Calculated properties

We ran PBEsol on an orthorhombic ruthenium diboride(100) slab (11.4 Å thick film) and found that its surface formation energy is 2.9 J/m².

We ran PBEsol on BiSc3O4Se2 (Amm2) (remark: doubtful: the cell and its end members may not have kept one structure) and found that its alloy formation enthalpy from the I4/mmm parent compounds Bi2O2Se and Sc2O2Se is 33.57 meV per atom.

We ran PBE+D3(BJ) on a neutral Mg monovacancy (V_Mg) in AlInMgO4 (Imma) (simulation box of 28 atoms) and found that its cell spin magnetic moment is 2 Bohr magnetons and its maximum spin magnetic moment on a single atom is 0.544 Bohr magnetons.

When a neutral Zr-on-Ti antisite (Zr_Ti) in Ti2ZrN3 (P-3m1) (24-atom supercell, referenced to the pure elements) is calculated with r2SCAN (remark: doubtful: it includes the strain energy of another functional's geometry), the ΔE_f is 0.2 eV.

When a CaGeSi(11-20) slab (R3m) (9.8 Å thick film) is calculated with PBE, the valence band maximum below the vacuum level is 3.2 eV.

We ran PBEsol on AlGa4P5 (R3m) and found that its ΔE_f is -0.4 eV/atom.

When SRO (I4/mcm) is calculated with MACE-MPA-0 (machine-learned potential), the V/N is 13 Å3/atom. Measurements on SrRuO3 (Pnma) find a volume of 12.08 Å³/atom (diffraction).

We ran PBEsol on Cu substituting for Co (Cu_Co) in NiPdCoFe (Pmmm) (x_Cu = 25%) and found that its unit-cell edge length a is 3.576 angstrom, its lattice parameter b is 3.616 angstrom, its cell parameter along the c axis is 3.665 angstrom, its mean dopant–neighbour distance over the 12 closest atoms is 2.578 angstrom and its per-atom volume change ΔV/V_0 is 0.613 %.

When ScInN2 (P3m1) is calculated with PBEsol, the unit-cell edge length a is 3.536 angstrom, the cell parameter along the c axis is 5.461 angstrom, the ρ is 5.274 g cm⁻³, the average nearest-neighbor distance ⟨d_NN⟩ is 2.111 angstrom and the shortest nearest-neighbor distance is 2.094 angstrom.

When a β-bismuth trifluoride(001) slab (7.6 Å thick film) is calculated with PBE, the valence band maximum below the vacuum level is 7.7 eV.

When a SnSiGe2(001) slab (C2/m) (film thickness: 21.3 Å, termination: H) is calculated with PBE, the distance between the slab's top and bottom atomic planes, not counting H is 20.82 angstrom and the smallest separation between two non-hydrogen atoms is 2.417 angstrom.

When the (110) surface of rutile GeO2 (P42/mnm) (6.3 Å film) is calculated with HSE06@PBE, the calculated E_gap is 3.4 eV. In the lab, bulk GeO2 (rutile, P42/mnm) shows a band gap of 4.68 eV.